Calculated properties

compound	space group	system	functional	remark	result	experiment
YZrFeAl3	R3m	-	HSE06	doubtful	lowest zone-centre optic mode frequency (negative when imaginary) 130.0 cm⁻¹	-
YbNi4Cd	F-43m	-3% biaxial strain in the (111) plane, other dimensions held	r2SCAN	-	lowest zone-centre optic mode frequency (negative when imaginary) 137.5 cm⁻¹	-
intermetallic TiHfGaAl	Pmmm	-	r2SCAN	-	lowest zone-centre optic mode frequency (negative when imaginary) 139.1 cm⁻¹	-
CuAu-ordered CuInS2	-	ε_biax = +0.5% in the (001) plane	PET-MAD-S 1.6+D3(BJ) (machine-learned potential)	-	lowest zone-centre optic mode frequency (negative when imaginary) 62.38 cm⁻¹	-
3R-CuAlO2	-	(10-10) biaxial strain, ε∥ = +3%, ε⊥ = 0	PBEsol	-	lowest zone-centre optic mode frequency (negative when imaginary) 154.4 cm⁻¹; ε∞ (isotropic average) 5.631; isotropically averaged refractive index n(λ → ∞) 2.373	unstrained CuAlO2 (R-3m): electronic permittivity = 5.1 (single crystal, in the basal plane, fit to refractive-index dispersion from interference fringes)
CsKRb2Li4Te4	I4mm	-	r2SCAN	-	lowest zone-centre optic mode frequency (negative when imaginary) 52.97 cm⁻¹; ε∞ (isotropic average) 4.145; isotropically averaged refractive index n(λ → ∞) 2.036; extraordinary minus ordinary refractive index -0.071	-
sodium lead antimonide NaPbSb	P4/nmm	-	PBEsol	-	lowest zone-centre optic mode frequency (negative when imaginary) 29.31 cm⁻¹	-
Bi2STeCl2	P3m1	-	HSE06+D3	-	lowest zone-centre optic mode frequency (negative when imaginary) 14.96 cm⁻¹	-
NaBaTeF	P4/nmm	-	PET-MAD-S 1.6 (machine-learned potential)	-	lowest zone-centre optic mode frequency (negative when imaginary) 60.27 cm⁻¹	-
TaNi5	P-62m	-4.5% uniaxial strain along [0001], other dimensions held	MACE-MPA-0 (machine-learned potential)	-	lowest zone-centre optic mode frequency (negative when imaginary) 144.8 cm⁻¹	-
intermetallic Y2CuIn	Fm-3m	-	HSE06	-	lowest zone-centre optic mode frequency (negative when imaginary) 59.18 cm⁻¹	-
vanadium tungsten niobium silicide VW2NbSi8	P4/mmm	-	PET-OMat-S (machine-learned potential)	-	lowest zone-centre optic mode frequency (negative when imaginary) 83.39 cm⁻¹	-
Al4N3P	P-43m	ε_biax = +0.75% in the (001) plane	r2SCAN	-	lowest zone-centre optic mode frequency (negative when imaginary) 253.2 cm⁻¹; average κL at 300 K 67.42 W/mK; phonon thermal conductivity κph in the plane normal to c at 300 K 68.14 W/mK; lattice thermal conductivity parallel to c (300 K) 65.98 W/mK; lattice thermal conductivity (κxx + κyy + κzz)/3 at 300 K with one isotope per element 67.43 W/mK	-
intermetallic AgCdBi	C2/m	lattice parameters set to AgZnBi values	r2SCAN	-	lowest zone-centre optic mode frequency (negative when imaginary) 31.15 cm⁻¹	-
PtS2Cl2	C2/m	-	r2SCAN+D3(BJ)	-	lowest zone-centre optic mode frequency (negative when imaginary) 102.0 cm⁻¹	-
indium gallium aluminum phosphide In3Ga2Al2P7	I-4m2	-	PET-OMAD-S (machine-learned potential)	-	lowest zone-centre optic mode frequency (negative when imaginary) 46.23 cm⁻¹	-